First-principles data

PET-OMat-S (machine-learned potential) predicts that Fe2Co (P-3m1) (-3% isotropic strain within the (0001) plane) (remark: without LO-TO splitting) has an ω_max(Γ) of 306 cm-1. r²SCAN+D3(BJ) gives BaMnAs (P4/nmm) (remark: doubtful: it relaxed to a cell whose proportions differ from the given one's by over 8%; without LO-TO splitting) an ω_max(Γ) of 210 cm-1. r²SCAN gives NaIn2I3 (Immm) (remark: without LO-TO splitting) an ω_max(Γ) of 129 cm-1. PET-OMat-S (machine-learned potential) gives ε1-tricopper germanide (+0.75% isotropic strain within the (001) plane) (remark: without LO-TO splitting) an ω_max(Γ) of 228 cm-1. PBEsol predicts that ordered In0.75Al0.25P0.75As0.25 (Amm2) (-1.2% isotropic strain within the (010) plane) (remark: without LO-TO splitting) has an ω_max(Γ) of 402 cm-1. SevenNet-l3i5 (machine-learned potential) predicts that LaCuAuAg (R3m) (remark: without LO-TO splitting) has an ω_max(Γ) of 144 cm-1. HSE06 gives ordered Mo1.5W1.5Pt (R32) (remark: without LO-TO splitting) an ω_max(Γ) of 254 cm-1. r²SCAN gives GaAl4N2As3 (R3m) (-0.75% isotropic strain within the (0001) plane) (remark: without LO-TO splitting) an ω_max(Γ) of 711 cm-1. AM05 predicts that MgHfNi2 (Fm-3m) (remark: without LO-TO splitting) has an ω_max(Γ) of 309 cm-1. r²SCAN+D3(BJ) gives TiAs2S6 (R3) (remark: without LO-TO splitting) an ω_max(Γ) of 413 cm-1. PBEsol predicts that CsRb2Au3Bi2 (R-3m) (remark: without LO-TO splitting) has an ω_max(Γ) of 160 cm-1. r²SCAN+D3(BJ) predicts that LiZrIrSn (F-43m) (remark: without LO-TO splitting) has an ω_max(Γ) of 384 cm-1. PBEsol gives Na2CuRhCl6 (R3) (remark: without LO-TO splitting) an ω_max(Γ) of 327 cm-1. r²SCAN+rVV10 gives GeAs2Te4 (R-3m) (-1.2% uniaxial strain along [1-100]) (remark: without LO-TO splitting) an ω_max(Γ) of 202 cm-1. r²SCAN gives In2CuO4 (I4/mmm) (remark: without LO-TO splitting) an ω_max(Γ) of 772 cm-1. PBEsol gives BaF2 (P-62m) (remark: without LO-TO splitting) an ω_max(Γ) of 346 cm-1. In the lab, BaF2 (fluorite, Fm-3m) shows a highest zone-centre phonon of 240.9 cm⁻¹ (single crystal, 300 K, Raman spectroscopy). r²SCAN gives BaSe2S (P-42_1m) (ε_[100] = -2%, uniaxial) (remark: without LO-TO splitting) an ω_max(Γ) of 367 cm-1. PBEsol gives ordered Sn0.5Ge1.5C (P3m1) (+1.6% isotropic strain within the (0001) plane) (remark: without LO-TO splitting) an ω_max(Γ) of 638 cm-1. PBEsol predicts that ordered GaSb0.75P0.25 (P-43m) (remark: without LO-TO splitting) has an ω_max(Γ) of 307 cm-1. PBEsol predicts that ordered InAl0.5Ga0.5S3 (P1) (at the lattice parameters of In2AlGaSe6) (remark: without LO-TO splitting) has an ω_max(Γ) of 465 cm-1. PET-OMAD-S (machine-learned potential) gives Sc2ZrIn (P4/mmm) (+2% isotropic strain within the (001) plane) (remark: doubtful: it relaxed to a cell whose proportions differ from the given one's by over 8%; without LO-TO splitting) an ω_max(Γ) of 187 cm-1. r²SCAN predicts that MgHgIn2F10 (P-1) (remark: without LO-TO splitting) has an ω_max(Γ) of 593 cm-1. PBEsol gives chalcopyrite CuAlSe2 (I-42d) (+0.75% uniaxial strain along [110]) (remark: without LO-TO splitting) an ω_max(Γ) of 357 cm-1. r²SCAN predicts that NaLi2Ta3O6 (Cm) (remark: without LO-TO splitting) has an ω_max(Γ) of 644 cm-1. MACE-MPA-0 (machine-learned potential) predicts that C40 CrSi2 (P6222) (remark: without LO-TO splitting) has an ω_max(Γ) of 409 cm-1. Experimentally, it has a highest zone-centre phonon of 456 cm⁻¹ (single crystal, 295 K, circularly polarised Raman). SevenNet-0 (machine-learned potential) gives Ga3AlN3As (Pm) (+2.4% isotropic strain within the (001) plane) (remark: without LO-TO splitting) an ω_max(Γ) of 491 cm-1. rVV10 predicts that LiBiOSe (P4/nmm) (remark: without LO-TO splitting) has an ω_max(Γ) of 442 cm-1. HSE06 predicts that Mg2Zn3Al (R-3m) (+1.6% biaxial strain in the (0001) plane) (remark: doubtful: the k-mesh, or the interpolation on it, may be too coarse; without LO-TO splitting) has an ω_max(Γ) of 348 cm-1. PBEsol predicts that InZnAs2 (P2/m) (remark: without LO-TO splitting) has an ω_max(Γ) of 207 cm-1. r²SCAN predicts that ordered Sn0.5Ge0.125Si0.375 (R3m) (shear strain of +6.75% between the [1-100] and [0001] directions) (remark: without LO-TO splitting) has an ω_max(Γ) of 448 cm-1. MACE-MPA-0 (machine-learned potential) predicts that B2 MnPd (shear strain of +5.4% between the [110] and [001] directions) (remark: not the ground state; without LO-TO splitting) has an ω_max(Γ) of 212 cm-1. PBEsol predicts that ordered In0.5Ga0.5As0.25P0.5Sb0.25 (P2) (+2% isotropic strain within the (100) plane) (remark: without LO-TO splitting) has an ω_max(Γ) of 302 cm-1.